Computed values

## Ga3BN2P2 (P3m1)
DFT-LDA results
DOS near EF (about ±0.2 eV): 0.053 states/eV per atom

## UIrAl (P-62m)
r²SCAN results
remark: doubtful: it includes the strain energy of another functional's geometry
formation energy: -0.82 eV per atom

## rhombohedral zinc telluride (No. 166)
HSE06+D3(BJ) results
calculated smallest direct gap: 1.522 eV
hole effective mass mh* harmonically averaged over directions: 0.292 m₀
experimental value: ZnTe (F-43m): band gap 2.26 eV (298 K), hole mass 0.6 m_e (300 K)

## rhombohedral Hf4Co2Cu (No. 166), +2.4% uniaxial strain along [0001]
GGA-PBEsol results
DOS near EF (about ±0.2 eV): 0.990 states/eV per atom
strain energy: 2.390 meV per atom
σ_uniaxial (tensile > 0): 1.921 GPa

## TiNb2 (P63/mmc)
PET-OMat-S (machine-learned potential) results
formation energy: 0.20 eV per atom

## rhombohedral In5GaAlN7 (No. 160), -1.5% uniaxial strain along [0001], other dimensions held
GGA-PBEsol results
electron effective mass m*: 0.12 m₀

## Mn2OsSi (F-43m)
SevenNet-l3i5 (machine-learned potential) results
V/N: 12.2 Å³/atom

## triclinic VS3 (No. 2), +1.5% shear strain between [100] and [010]
rVV10 results
mean nearest-neighbour (NN) spacing: 2.224 angstrom
minimum first-shell coordination distance d_min of V: 2.425 angstrom
largest V–ligand distance in the first coordination shell: 2.629 angstrom

## tetragonal Zr2MoGe2 (No. 127)
PET-OMAD-S (machine-learned potential) results
remark: without LO-TO splitting
highest optical phonon frequency at Γ: 294 1/cm

## VCo3 (P63/mmc), -3% biaxial strain in the (10-10) plane
GGA-PBEsol results
V/N: 10.0 Å³/atom
experimental value: unstrained VCo3 (P6/mmm): volume 11.21 Å³/atom (diffraction)

## triclinic CH3N3O2Se (No. 2), on the lattice of CH3N3O2S
HSE06+D3(BJ) results
calculated energy band gap: 4.89 eV

## tetragonal YRh2B2C (No. 139)
r²SCAN results
a: 3.768 angstrom
unit cell dimension c: 10.35 angstrom
ρ_calc: 7.422 g/cc
mean nearest-neighbour (NN) spacing: 1.917 angstrom
minimum first-shell coordination distance d_min of Rh: 2.178 angstrom
largest Rh–ligand distance in the first coordination shell: 2.178 angstrom

## GePb10C3 (R3m)
rev-vdW-DF2 results
formation energy: 0.86 eV per atom

## tetragonal Ca4Mn4P4CN3 (No. 107)
GGA-PBEsol results
C13: 79.50 GPa
C33: 267.0 GPa
C44: 72.87 GPa
largest single-site spin moment (m_max): 1.277 μB
Poisson's ratio from the Hill-averaged bulk and shear moduli: 0.270
longitudinal wave speed cL in a polycrystal: 7.220 km s⁻¹

## YInPt2O7 (Imma)
HISS results
V/N: 11.4 Å³/atom

## cubic silicon(IV) bromide (No. 217), at 2 GPa
HSE06+D3 results
a: 6.916 angstrom
ρ_calc: 3.491 g/cc
mean nearest-neighbour (NN) spacing: 2.177 angstrom
minimum first-shell coordination distance d_min of Si: 2.177 angstrom
largest Si–ligand distance in the first coordination shell: 2.177 angstrom
dilatation ΔV/V: -23.85 %
experimental value: SiBr4 (phase not stated) at ambient pressure: density 3.292 g/cm³ (194 K, solid)